Li3CeBi2 in P-3m1, ε_biax = -1.5% in the (10-10) plane | HSE06 | calculated band gap 0.18 eV
MgZn3S3Se in R3m | HSE06 | calculated band gap 2.82 eV
lanthanum monogermanide in Pnma, lattice fixed to that of ZrGe | PBEsol | calculated band gap 0.00 eV
CsK2OCl in P4/mbm, lattice fixed to that of RbK2OCl | v2-sregTM | calculated band gap 0.46 eV
SrHOI in P6_3mc | B3LYP+SOC | calculated band gap 4.64 eV
SnGeSeTe in R3m, -1.5% biaxial strain in the (0001) plane | HISS | calculated band gap 0.47 eV
yttrium digermanate in C2/m | HSE06 | calculated band gap 5.94 eV
PTaO4 in Cm | r²SCAN+D3(BJ)-ATM | calculated band gap 1.94 eV
germanium(IV) sulfide-II | DD-RSH-CAM | calculated band gap 4.05 eV; vs measured: GeS2 (amorphous): optical gap 3.2 eV (298 K, approximate)
SrSiN2 in I-42d, lattice fixed to that of SrGeN2 | revM06 | calculated band gap 6.02 eV; vs measured: unstrained SrSiN2 (P21/c): optical gap 4.2 eV (roughly, at an unstated temperature)
NaBeSb in P6_3/mmc | MS0 | calculated band gap 1.30 eV
CoNiGeSi3 in R3m, -0.8% uniaxial strain along [0001] | HSE06 | calculated band gap 0.00 eV
Ca2HfZrSbP3 in Pm, ε_biax = +1% in the (001) plane | r2SCAN | calculated band gap 0.00 eV
cubic cadmium(II) sulfide in F-43m, under biaxial strain of +1% in the (110) plane, other dimensions fixed | TPSS | calculated band gap 1.21 eV; vs measured: unstrained CdS (sphalerite, F-43m): band gap 2.4 eV
EuAuGe in P-6m2 | LDA (VWN) | calculated band gap 0.00 eV
Al4NAs3 in Amm2, +3% biaxial strain in the (010) plane, other dimensions held | PBEsol | calculated band gap 0.00 eV
Y3AlN in Pm-3m, ε_biax = +0.8% in the (111) plane | HSE06 | calculated band gap 0.00 eV
L12 Ni3Pd | LDA | calculated band gap 0.00 eV
ScRuNiIn in F-43m | HSE06 | calculated band gap 0.00 eV
ScSbCr2O6 in R3 | HISS (remark: not the ground state) | calculated band gap 3.60 eV
bismuth(III) telluride in P2_1/m | revTPSS | calculated band gap 0.96 eV; vs measured: Bi2Te3 (R-3m): band gap 0.15 eV (0 K)
ZnCd2Te3 in P3m1 | HSE06 | calculated band gap 1.55 eV
Cd2Zn2S3Te in P3m1 | HSE06 | calculated band gap 0.40 eV
manganese monoxide in P6_3mc, lattice fixed to that of CdO | HISS | calculated band gap 1.53 eV; vs measured: unstrained MnO (manganosite, Fm-3m): band gap 3.6 eV
CaTlSbBr3Cl3 in P1 | r²SCAN+SOC | calculated band gap 2.81 eV
In2Ga2AlAs5 in R3m | BEEF-vdW | calculated band gap 0.00 eV
KCuH2 in C2/m, +3% uniaxial strain along [001] | RS-DDH | calculated band gap 2.93 eV
YTaAs in I4/mmm, ε_biax = +1.5% in the (001) plane | HSE06 | calculated band gap 0.00 eV
calcium dibromide in R-3m, lattice fixed to that of CaCl2 | M05 | calculated band gap 6.35 eV
MgHgSn2P4 in I-4, uniaxial [001] strain of -1.6% | DD-RSH-CAM | calculated band gap 1.25 eV
AuCoS2 in R-3m | HSE06 | calculated band gap 1.30 eV
La2HfZrN2O4 in C2 | HSE06 | calculated band gap 3.44 eV